DFT results

Compound & Symmetry & Case & Functional & Remark & Result & experimental value \\
\hline
rhombohedral MgAl2GeO6 & No. 146 & - & HSE06 & - & computed electronic band gap 6.45 eV & - \\
tetragonal NbRh2Hg & No. 139 & +1% biaxial strain in the (001) plane & r²SCAN & without LO-TO splitting & highest optical phonon frequency at Γ 179 1/cm & - \\
K4ZnNiSe4 & C2/m & - & HSE06 & - & average distance from Ni to its 4 nearest neighbors 2.394 Å; average distance from Zn to its 4 nearest neighbors 2.551 Å & - \\
LiNbO3-type MgTiO3 & R3c & +2% biaxial strain in the (10-10) plane & r2SCAN+D3(BJ) & - & average high-frequency dielectric constant 4.617; static refractive index n(0) averaged over directions 2.149 & unstrained MgTiO3 (geikielite (hexagonal), R-3): refractive index 2.19 (mean index) \\
tetragonal Ta8Ge3C & No. 89 & - & r2SCAN+rVV10 & - & E_form -0.25 eV atom⁻¹ & - \\
ScZrLiZn & P4mm & - & PBEsol & - & E_form -0.02 eV atom⁻¹ & - \\
trigonal CaAg2Se2 & No. 164 & on the lattice of SrAg2Se2 & r²SCAN & - & average distance from each atom to its closest neighbor 2.827 Å; avg. NN distance at the Ca site (6 neighbors) 3.052 Å & - \\
CdZnSe2 & P63mc & - & r²SCAN & without LO-TO splitting & highest optical phonon frequency at Γ 233 1/cm & - \\
Pd2Cu3In3 & P-62m & - & PBEsol & - & lowest optical-branch frequency at the BZ center (negative for an imaginary mode) 56.95 1/cm & - \\
Sr2Fe2OS2F2 & I4/mmm & - & r2SCAN+rVV10 & - & DOS within ~0.2 eV of EF 0.246 states/eV per atom; spin polarisation in the vicinity of the Fermi level -99.37 %; maximum site-projected spin moment 3.427 Bohr magnetons & ordered moment 3.3 μB (for Fe, 12 K, neutron powder diffraction) \\
Sc2S & P4/nmm & -0.75% biaxial strain in the (100) plane & WC & - & DOS within ~0.2 eV of EF 0.794 states/eV per atom & - \\
monoclinic Lu2Si2O7 & No. 14 & - & r²SCAN & - & mass density 6.304 g/cm³; average distance from each atom to its closest neighbor 1.731 Å; unit-cell edge length a 4.703 Å; b-axis lattice constant 10.63 Å; unit cell dimension c 5.492 Å; angle β between the conventional lattice vectors a and c 96.25 ° & Lu2Si2O7 (type C (monoclinic), C2/m): density 6.1 g/cm³ (powder, X-ray density) \\
orthorhombic Ta2NbAl9 & No. 69 & - & r²SCAN & - & DOS within ~0.4 eV of EF 0.160 states/eV per atom & - \\
orthorhombic ZrIrRhNi & No. 47 & - & HSE06 & - & computed electronic band gap 0.00 eV & - \\
monoclinic Na2AcYS4 & No. 10 & at 1.5 GPa & PBEsol & - & mean atomic volume 23.6 Å³ per atom & - \\
GaAlBP3 & P3m1 & - & r²SCAN & - & mean atomic volume 17.5 Å³ per atom & - \\